{"compound": "V2WNb2", "space_group": "R-3m", "method": "DFT (PBEsol)", "elastic constant C33 [GPa]": 258.1, "elastic constant C44 [GPa]": 60.18, "Poisson's ratio (Hill average)": 0.408, "longitudinal speed of sound in a polycrystal [km/s]": 5.094, "transverse speed of sound in a polycrystal [km/s]": 2.010, "elastic Debye temperature [K]": 273.4}
{"compound": "9R-ZnS", "method": "DFT (PBEsol)", "elastic constant C33 [GPa]": 148.0, "elastic constant C44 [GPa]": 29.08, "Poisson's ratio (Hill average)": 0.310, "longitudinal speed of sound in a polycrystal [km/s]": 5.438, "transverse speed of sound in a polycrystal [km/s]": 2.855, "elastic Debye temperature [K]": 354.9, "expt.": "ZnS (F-43m): transverse speed of sound 2.776 km/s (295 K, Voigt-Reuss-Hill average of measured elastic constants); ZnS (phase not stated): Poisson's ratio 0.3, Debye temperature 315 K; ZnS (sphalerite, F-43m): longitudinal speed of sound 5.31 km/s (mean value for mineral)"}